Calculated properties

Formula	Space group	Case	Method	Remark	Result	experimental value
MnPS₃	C2/m	-	MS2	-	largest spin moment on one atom 4.222 μB	ordered moment = 4.43 μB (monoclinic layered, antiferromagnetic, for Mn, neutron powder diffraction)
CoCr₂Na₃O₆	C2/m	-	DFT (r2SCAN)	-	largest spin moment on one atom 2.850 μB	-
B₆Ni₂₀Sn₃	Fm3̄m	uniaxial ε_[111] = +3%, ε⊥ = 0	DFT (PBEsol)	-	largest spin moment on one atom 0.001 μB	-
Mg₂MnNi	P6₃cm	-	DFT (PBE)	-	largest spin moment on one atom 3.520 μB	-
LiMnO2	Pmmn	+0.5% biaxial strain in the (010) plane	LAK	-	largest spin moment on one atom 3.620 μB	unstrained LiMnO2 (Pmmn): ordered moment = 3.69 μB (for Mn, 11 K, neutron powder diffraction)
GeMnO₃	R3	lattice fixed to that of MnSnO₃	DFT (PBE)	-	largest spin moment on one atom 4.718 μB	unstrained GeMnO3 (orthopyroxene (enstatite type), Pbca): ordered moment = 4.04 μB (for Mn, 4.2 K, second Mn sublattice, neutron diffraction)
CrFO₄Pb₃	I4/mcm	-	DFT (r2SCAN)	-	largest spin moment on one atom 2.730 μB	-
brucite-type H₂NiO₂	-	under biaxial strain of +0.75% in the (0001) plane	LDA+U	-	largest spin moment on one atom 1.673 μB; energy relative to the unstrained cell 0.539 meV/atom; mean in-plane stress, positive in tension 2.007 GPa	unstrained H2NiO2 (beta, brucite type, P-3m1): ordered moment = 2 μB (powder, for Ni, neutron diffraction)
K4CrPtF12	R-3m	+1% biaxial strain in the (0001) plane	DFT (r2SCAN)	-	largest spin moment on one atom 1.650 μB; energy relative to the unstrained cell 0.373 meV/atom; mean in-plane stress, positive in tension 0.352 GPa	-
CoLu₄Sn₈	Pmm2	-	DFT (PBE)	-	largest spin moment on one atom 0.000 μB	-
NbW3CrN5	P3m1	-1.5% biaxial strain in the (0001) plane	DFT (PBEsol)	doubtful	largest spin moment on one atom 0.431 μB	-
Cr₃Li₂O₈Se	R3̄m	-	DFT (PBE)	-	largest spin moment on one atom 2.886 μB	-